DFT results

TiPN3 (space group Amm2), O_N (next to 1 P), 1 out of 18 | DFT (PBE) | substitution energy E_sub -2.87 eV
Ta2O5 (space group Pmmn), Mo_Ta, dopant: Mo, 12.5% | HSEsol (remark: doubtful) | computed largest eigenvalue gap in the neighborhood of the Fermi level 1.598 eV | total spin magnetic moment of the cell 1 μ_B | maximum local spin moment 0.868 μ_B; vs lab value: undoped Ta2O5 (Amm2): band gap = 4.0 eV (powder, diffuse reflectance)